Simulation summary

MACE-MPA-0 (machine-learned potential) run on Mn2Fe2PdNi3 in Pmmm, +1.5% uniaxial strain along [010] finished: volume per atom = 12.5 Å³/atom
rigid-ion Morse (force field) run on sodalite-type Al6Ca4O13, -2% biaxial strain in the (001) plane finished: volume per atom = 14.4 Å³/atom; vs measured: unstrained Al6Ca4O13 (I-43m): volume = 15.12 Å³/atom (diffraction)
PBEsol run on orthorhombic ordered Na1.5Li1.5P in Pmmm, orthorhombic finished: volume per atom = 25.4 Å³/atom
PBEsol run on L11 CuNi, at 6 GPa finished: volume per atom = 10.4 Å³/atom
LDA run on orthorhombic Cu3Ni in Pmmm, orthorhombic finished: volume per atom = 10.6 Å³/atom
PBEsol run on monoclinic K2Sb4S7 in C2/c, monoclinic finished: volume per atom = 26.5 Å³/atom; vs measured: volume = 27.20 Å³/atom (diffraction)
PET-OMat-S (machine-learned potential) run on monoclinic ZrNa4CO6 in C2, monoclinic, -1.5% biaxial strain in the (010) plane finished: volume per atom = 14.5 Å³/atom
LDA run on monoclinic CuSnO2 in Cm, monoclinic finished: volume per atom = 13.7 Å³/atom